Calculated properties

GaAlN2 in Pna21
functional: DFT-r2SCAN
mean atomic volume: 11 Å^3/atom

Ba<sub>6</sub>Pt<sub>2</sub>Zn in #162
functional: DFT-r2SCAN
mean atomic volume: 47 Å^3/atom

YHf<sub>3</sub>N<sub>4</sub> in #194
functional: DFT-r2SCAN
mean atomic volume: 12 Å^3/atom

(C<sub>4</sub>H<sub>3</sub>O<sub>2</sub>N<sub>2</sub>F)(C<sub>2</sub>H<sub>3</sub>OF<sub>3</sub>) in #4
functional: r2SCAN+rVV10
mean atomic volume: 10 Å^3/atom
experimental value: volume 10.18 Å³/atom (150 K, diffraction)

Sc<sub>6</sub>C<sub>3</sub>Se<sub>2</sub> in #12
functional: DFT (LDA)
mean atomic volume: 16 Å^3/atom

Ca4Te3S in R3m
functional: r2SCAN+rVV10
mean atomic volume: 40 Å^3/atom

Cs<sub>3</sub>LaSb<sub>2</sub>O<sub>6</sub> in #164
functional: r2SCAN+rVV10
mean atomic volume: 23 Å^3/atom

Y<sub>2</sub>MoRu<sub>3</sub> in #194
functional: r2SCAN+rVV10
mean atomic volume: 18 Å^3/atom

Mn<sub>5</sub>Co<sub>3</sub> in #65
functional: DFT-r2SCAN
mean atomic volume: 12 Å^3/atom

KGaTe2 in I-42d
functional: r2SCAN+rVV10
mean atomic volume: 35 Å^3/atom

SbTe<sub>2</sub> in #164
functional: vdW-DF3-opt2
mean atomic volume: 32 Å^3/atom

LaGa<sub>2</sub>Al<sub>2</sub> in #139
functional: DFT-r2SCAN
mean atomic volume: 20 Å^3/atom

Ag2BeSnS4 in I-4
functional: DFT-r2SCAN
mean atomic volume: 21 Å^3/atom

LiMn<sub>2</sub>P<sub>3</sub>O<sub>10</sub> in #11
functional: r2SCAN+U
mean atomic volume: 11 Å^3/atom

gadolinium indate in #62
functional: DFT-r2SCAN
mean atomic volume: 13 Å^3/atom
experimental value: GdInO3 (P63cm): volume 14.27 Å³/atom (273 K, diffraction)

1T-niobium ditelluride in #164
functional: r2SCAN+rVV10
mean atomic volume: 27 Å^3/atom
experimental value: NbTe2 (C2/m): volume 26.20 Å³/atom (diffraction)

YFe5B2 in Immm
functional: DFT-r2SCAN
mean atomic volume: 12 Å^3/atom

potassium metatitanate in #63
functional: DFT-r2SCAN
mean atomic volume: 16 Å^3/atom

CoGeS in #61
functional: DFT-r2SCAN
mean atomic volume: 14 Å^3/atom

Ge(SeO<sub>4</sub>)<sub>2</sub> in #15
functional: r2SCAN+rVV10
mean atomic volume: 13 Å^3/atom

AcVO<sub>4</sub> in #141
functional: r2SCAN+rVV10
mean atomic volume: 16 Å^3/atom

alpha-PbO2-type germanium dioxide in #60
functional: r2SCAN+rVV10
mean atomic volume: 9 Å^3/atom
experimental value: GeO2 (P42/mnm): volume 9.21 Å³/atom (diffraction)

LiAgHgI<sub>4</sub> in #82
functional: r2SCAN+rVV10
mean atomic volume: 36 Å^3/atom

Zr<sub>2</sub>CAs in #194
functional: DFT-r2SCAN
mean atomic volume: 16 Å^3/atom